{"compound": "tetragonal CuNi4La2Si3", "space_group": "P-4m2", "system": "-0.5% biaxial strain in the (110) plane", "method": "SevenNet-0 (machine-learned potential)", "elastic strain energy [meV/atom]": 0.249, "average in-plane stress (σxx + σyy)/2 (tensile > 0) [GPa]": -0.488}
{"compound": "tetragonal Fe3GeO4", "space_group": "I-42m", "method": "HSE06", "remark": "not the ground state", "cell volume per atom [Å^3/atom]": 12.9}
{"compound": "B19 PtNb", "system": "+4.5% shear strain between [001] and [100]", "method": "rSCAN", "calculated band-gap energy [eV]": 0.00, "lab value": "unstrained PtNb (phase not stated): band gap = 0 eV (a metal, no gap)"}
{"compound": "tetragonal Ag2Au5Mn", "space_group": "I4/mmm", "method": "WC", "density of states N(E) averaged over approximately EF ± 0.2 eV [states/eV per atom]": 0.322, "spin polarization near EF [%]": -11.08, "highest spin moment of any atom [μ_B]": 4.083}
{"compound": "Ti3MoSi2", "space_group": "P-3m1", "method": "PBEsol", "density of states N(E) averaged over approximately EF ± 0.2 eV [states/eV per atom]": 0.732}
{"compound": "rhombohedral SnSeHBr", "space_group": "R3m", "method": "vdW-DF2", "formation energy from the elements [eV per atom]": 0.11}
{"compound": "Rb2CaSe2O8", "space_group": "R-3m", "method": "HSE06", "cell volume per atom [Å^3/atom]": 16.0}
{"compound": "trigonal WNbCr2N4", "space_group": "P3m1", "method": "MN15-L", "calculated band-gap energy [eV]": 0.00}
{"compound": "monoclinic La2AsSe", "space_group": "C2/c", "method": "r²SCAN", "density of states N(E) averaged over approximately EF ± 0.4 eV [states/eV per atom]": 0.417, "E − E(Pmmn ordering) [meV/atom]": -4.646}
{"compound": "hexagonal ordered Cs2.5K0.5P", "space_group": "P-6m2", "method": "LAK", "remark": "doubtful: it includes the strain energy of another functional's geometry", "formation energy from the elements [eV per atom]": -0.27}
{"compound": "hexagonal SrKCO3F", "space_group": "P-6m2", "system": "-1% biaxial strain in the (0001) plane", "method": "WC", "calculated band-gap energy [eV]": 4.38, "lab value": "unstrained SrKCO3F (P-6m2): optical gap = 6.36 eV (single crystal, UV transmission cut-off wavelength)"}
{"compound": "hexagonal vanadium(II) oxide (VO)", "space_group": "P-62m", "system": "on the lattice of TiO", "method": "PBEsol", "density of states N(E) averaged over approximately EF ± 0.2 eV [states/eV per atom]": 1.053, "spin polarization near EF [%]": 67.87, "highest spin moment of any atom [μ_B]": 0.902}
{"compound": "rhombohedral NbSc2LiO6", "space_group": "R3", "method": "PBEsol", "strong-absorption edge at α = 10 × 10⁴ cm⁻¹ [eV]": 3.934, "reflectance at 589 nm [%]": 16.31, "refractive index n (λ = 589 nm)": 2.355, "extinction coefficient at 589 nm": 0.000, "refractive index n (λ = 193 nm)": 2.119, "extinction coefficient at 193 nm": 1.293}
{"compound": "monoclinic HgAgKS2", "space_group": "C2/m", "system": "+1.5% biaxial strain in the (010) plane", "method": "evGW@r2SCAN", "calculated band-gap energy [eV]": 1.14}
{"compound": "trigonal Al2In3BSb6", "space_group": "P3m1", "method": "HSEsol", "calculated band-gap energy [eV]": 0.00}
{"compound": "orthorhombic aluminum orthoniobate (AlNbO4)", "space_group": "P21212", "system": "-0.5% biaxial strain in the (100) plane", "method": "vdW-DF-cx", "elastic strain energy [meV/atom]": 0.533, "average in-plane stress (σxx + σyy)/2 (tensile > 0) [GPa]": -1.686}
{"compound": "Nb2CrMn3Ni6", "space_group": "C2/m", "system": "on the lattice of Nb2CrMn3Ru6", "method": "HISS", "density of states N(E) averaged over approximately EF ± 0.4 eV [states/eV per atom]": 0.261, "spin polarization near EF [%]": 14.14, "highest spin moment of any atom [μ_B]": 4.319}
{"compound": "tetragonal InFe2S2", "space_group": "I4/mmm", "method": "PET-OMat-S (machine-learned potential)", "elastic modulus C44 [GPa]": 5.71, "Poisson's ratio (Voigt–Reuss–Hill average)": 0.350}
{"compound": "triclinic NiRhVTa5", "space_group": "P1", "system": "P1 order with 50% unlike pairs", "method": "r²SCAN", "density of states N(E) averaged over approximately EF ± 0.4 eV [states/eV per atom]": 0.882, "E − E(Pmm2 ordering) [meV/atom]": 3.159}
{"compound": "cubic TiMg6S8", "space_group": "Fm-3m", "method": "HSE06", "mass density [g cm⁻³]": 2.715, "mean nearest-neighbor separation [angstrom]": 2.519, "unit-cell parameter a [angstrom]": 10.33, "average distance from the S site to its first coordination shell [angstrom]": 2.565}
{"compound": "tetragonal SnAu14Mn", "space_group": "P4/mmm", "method": "HSE06", "remark": "doubtful: it includes the strain energy of another functional's geometry", "formation energy from the elements [eV per atom]": -0.07}
{"compound": "tetragonal InFe6Ge", "space_group": "P4/mmm", "system": "+3% shear strain between [110] and [001]", "method": "r²SCAN", "density of states N(E) averaged over approximately EF ± 0.2 eV [states/eV per atom]": 0.430, "spin polarization near EF [%]": 1.24, "highest spin moment of any atom [μ_B]": 2.641}
{"compound": "tetragonal Al3Ni2Cr", "space_group": "P4/mmm", "system": "+2% biaxial strain in the (001) plane", "method": "r²SCAN", "remark": "not the ground state", "unit-cell parameter a [angstrom]": 2.946, "c lattice constant [angstrom]": 8.703, "mass density [g cm⁻³]": 5.505, "mean nearest-neighbor separation [angstrom]": 2.520, "shortest Cr–neighbor distance in the first coordination shell [angstrom]": 2.615, "maximum distance from Cr to its first-shell neighbors [angstrom]": 2.973}
{"compound": "monoclinic Bi4P3Se", "space_group": "Pm", "method": "HSE06", "remark": "doubtful: it relaxed to a cell whose proportions differ from the given one's by over 8%", "cell volume per atom [Å^3/atom]": 26.3}
{"compound": "triclinic C6H5IN2", "space_group": "P-1", "system": "at 4 GPa", "method": "HSE06+D3", "unit-cell parameter a [angstrom]": 5.726, "cell parameter along the b axis [angstrom]": 7.736, "c lattice constant [angstrom]": 7.858, "mass density [g cm⁻³]": 2.554, "mean nearest-neighbor separation [angstrom]": 1.200, "average distance from the I site to its first coordination shell [angstrom]": 2.401}
{"compound": "A-gadolinium sesquioxide", "method": "r²SCAN", "highest spin moment of any atom [μ_B]": 6.750}
{"compound": "delafossite CoPdO2", "system": "+2% uniaxial strain along [0001], other dimensions held", "method": "HSE06", "calculated band-gap energy [eV]": 0.00, "lab value": "unstrained CoPdO2 (R-3m): band gap = 0 eV (a metal, no gap)"}
{"compound": "monoclinic Zn4Sr3Si2", "space_group": "C2/m", "system": "at 3 GPa", "method": "PBEsol", "cell volume per atom [Å^3/atom]": 21.9}
{"compound": "hexagonal Cu3CeB2", "space_group": "P6/mmm", "method": "PET-OMat-S (machine-learned potential)", "lowest ω_opt(Γ) (< 0 if imaginary) [1/cm]": 125.7}
{"compound": "triclinic C7H7IN2O", "space_group": "P-1", "method": "r2SCAN+D3(BJ)", "remark": "doubtful", "electron effective mass m* [m_e]": 2.84}
{"compound": "tetragonal Bi2Cr2Ra", "space_group": "I4/mmm", "method": "EV93", "calculated band-gap energy [eV]": 0.00}
{"compound": "CsCl-type iron monoaluminide", "system": "+1% uniaxial strain along [110]", "method": "HISS", "remark": "doubtful: the cells may be in different spin or electronic states, so their differences needn't come from the stated change", "magnetic moment [Bohr magnetons per atom]": 0.97}